Calculated properties

Crystal & Space group & System & Theory & Remark & Result & expt. \\
\hline
NbWMo2 & Cmm2 & -3% uniaxial deformation along [100] & r2SCAN & - & density of states within about 0.2 eV of the Fermi level 0.447 states/eV per atom; mean Fermi velocity 7.414 10⁵ m/s & - \\
Pt3Se4Te2 & P-3m1 & +1.5% biaxial strain in the (0001) plane & LDA & doubtful: the k-mesh, or the interpolation on it, may be too coarse & density of states within about 0.2 eV of the Fermi level 0.311 states/eV per atom & - \\
Mg & Fm-3m & - & PBE & - & density of states within about 0.2 eV of the Fermi level 0.479 states/eV per atom; mean Fermi velocity 11.44 10⁵ m/s; shear modulus (Hill average) 15.02 GPa; Young's modulus (Hill average) 39.53 GPa; elastic constant C11 45.87 GPa; elastic constant C12 30.69 GPa & Mg (P63/mmc): shear modulus 17 GPa (approximate engineering value); Mg (hcp, P63/mmc): Young's modulus 44 GPa (293 K) \\
Ru2Cu & I4/mcm & on the lattice of Co2Cu & LDA & - & density of states within about 0.2 eV of the Fermi level 1.056 states/eV per atom & - \\
EuMg2Bi2 & P-3m1 & - & PBEsol & doubtful & density of states within about 0.2 eV of the Fermi level 0.343 states/eV per atom; spin polarisation near the Fermi level 89.05 % & - \\
CaZrPd4Bi2 & R-3m & - & PBE & - & density of states within about 0.2 eV of the Fermi level 0.251 states/eV per atom & - \\
Ti2V2Si3Pd & Pm & +1% uniaxial strain along [001] & PBE & - & density of states within about 0.2 eV of the Fermi level 0.756 states/eV per atom; energy relative to the unstrained cell 0.480 meV/atom; uniaxial stress, positive in tension 1.113 GPa & - \\
Sn2CrMoTe6 & - & sheet, cell parameters taken from Ge2CrMoTe6 & PBE & - & density of states within about 0.2 eV of the Fermi level 0.312 states/eV per atom; spin polarisation near the Fermi level -2.97 %; largest spin moment on one atom 2.859 μB & - \\
WReO6 & P4/mmm & (001) plane strained biaxially by -2.4% & PBEsol & - & density of states within about 0.2 eV of the Fermi level 0.162 states/eV per atom; energy relative to the unstrained cell 38.22 meV/atom; mean in-plane stress, positive in tension -19.42 GPa & - \\
rocksalt LaP & - & - & LDA & doubtful & density of states within about 0.2 eV of the Fermi level 0.133 states/eV per atom & - \\
Ni6AuHg & P-6m2 & +2.25% biaxial strain in the (11-20) plane, other dimensions held & PBEsol & - & density of states within about 0.2 eV of the Fermi level 1.448 states/eV per atom; spin polarisation near the Fermi level -68.01 %; largest spin moment on one atom 0.465 μB; mean in-plane stress, positive in tension 8.419 GPa & - \\
FeS & - & sheet & PBEsol & - & density of states within about 0.2 eV of the Fermi level 0.503 states/eV per atom; mean in-plane Young's modulus of the sheet 83.74 N/m & - \\
HfTi2NbN4 & P2/m & - & LDA & - & density of states within about 0.2 eV of the Fermi level 0.434 states/eV per atom & - \\
rocksalt TiN & Fm-3m & - & PBE & - & density of states within about 0.2 eV of the Fermi level 0.426 states/eV per atom; mean Fermi velocity 6.999 10⁵ m/s; shear modulus (Hill average) 185.8 GPa; Young's modulus (Hill average) 455.3 GPa; elastic constant C11 572.6 GPa; elastic constant C12 127.3 GPa & shear modulus 192 GPa (cubic), Young's modulus 440 GPa, C11 625 GPa (cubic), C12 165 GPa (cubic) \\
SrPbRu2O6 & I-42m & - & PBE & - & density of states within about 0.2 eV of the Fermi level 0.490 states/eV per atom; spin polarisation near the Fermi level -33.01 %; largest spin moment on one atom 1.230 μB & - \\
Mo3Ru6Ni & P3m1 & +1% uniaxial deformation along [1-100] & PBEsol & - & density of states within about 0.2 eV of the Fermi level 1.059 states/eV per atom; energy relative to the unstrained cell 1.094 meV/atom; uniaxial stress, positive in tension 2.845 GPa & - \\
SnSi2CGe2 & Imm2 & (001) plane strained biaxially by +2.4% & PBEsol & - & density of states within about 0.2 eV of the Fermi level 0.217 states/eV per atom; energy relative to the unstrained cell 8.594 meV/atom; mean in-plane stress, positive in tension 3.018 GPa & - \\
LuNi4Sn & F-43m & +1.5% biaxial strain in the (001) plane, other dimensions held & PW91 & - & density of states within about 0.2 eV of the Fermi level 0.915 states/eV per atom & - \\
PtNi & R-3m & on the lattice of PtCu & WC & - & density of states within about 0.2 eV of the Fermi level 1.512 states/eV per atom; mean Fermi velocity 3.281 10⁵ m/s; spin polarisation near the Fermi level -68.27 %; largest spin moment on one atom 0.820 μB & unstrained Ni0.5Pt0.5 (alloy, Fm-3m): ordered moment 0.28 μB (for Ni, magnetic diffuse neutron scattering) \\
rock-salt InN & Fm-3m & - & PBE & - & density of states within about 0.2 eV of the Fermi level 0.016 states/eV per atom; shear modulus (Hill average) 93.42 GPa; Young's modulus (Hill average) 234.4 GPa; elastic constant C11 249.8 GPa; elastic constant C12 114.2 GPa; elastic constant C44 115.8 GPa & - \\
TaWMoS6 & - & sheet, biaxial in-plane strain ε = +1.2% & PBEsol & - & density of states within about 0.2 eV of the Fermi level 0.293 states/eV per atom; energy relative to the unstrained cell 4.515 meV/atom; mean in-plane stress, positive in tension 1.953 N/m & - \\
ThCr2Si2-type LaCo2P2 & - & - & WC & - & density of states within about 0.2 eV of the Fermi level 0.729 states/eV per atom; spin polarisation near the Fermi level 34.51 %; largest spin moment on one atom 0.423 μB & ordered moment 0.46 μB (single crystal, for Co, 2 K, spontaneous magnetisation per Co) \\
LaReSbBi & I4/mmm & - & r2SCAN & - & density of states within about 0.2 eV of the Fermi level 0.676 states/eV per atom & - \\
NbW2Mo & Cmm2 & -1% biaxial strain in the (010) plane & PBE & - & density of states within about 0.2 eV of the Fermi level 0.406 states/eV per atom; mean Fermi velocity 7.531 10⁵ m/s & - \\
rock-salt CdTe & Fm-3m & - & PW91 & - & density of states within about 0.2 eV of the Fermi level 0.446 states/eV per atom; mean Fermi velocity 5.412 10⁵ m/s & - \\
MoReSe4 & - & sheet & SCAN & - & density of states within about 0.2 eV of the Fermi level 0.441 states/eV per atom & - \\
CaCoNiSb2 & I-4m2 & - & PBEsol & - & density of states within about 0.2 eV of the Fermi level 0.817 states/eV per atom; spin polarisation near the Fermi level -29.55 %; largest spin moment on one atom 0.531 μB & - \\
WCSe & C2/m & on the lattice of WCS & r2SCAN+rVV10 & - & density of states within about 0.2 eV of the Fermi level 0.417 states/eV per atom & - \\
WVS2Se2 & P-6m2 & - & PBE+D3(BJ) & - & density of states within about 0.2 eV of the Fermi level 0.429 states/eV per atom; spin polarisation near the Fermi level -42.81 %; largest spin moment on one atom 0.653 μB & - \\
ZrMoN2 & R-3m & - & PBEsol & - & density of states within about 0.2 eV of the Fermi level 0.530 states/eV per atom; mean Fermi velocity 4.862 10⁵ m/s & - \\
GaVGe2 & R3m & - & rev-vdW-DF2 & - & density of states within about 0.2 eV of the Fermi level 0.675 states/eV per atom; mean Fermi velocity 4.480 10⁵ m/s & - \\
ordered Zr0.5Ti0.5Si2 & F222 & -0.8% uniaxial deformation along [010] & PBEsol & - & density of states within about 0.2 eV of the Fermi level 0.358 states/eV per atom & - \\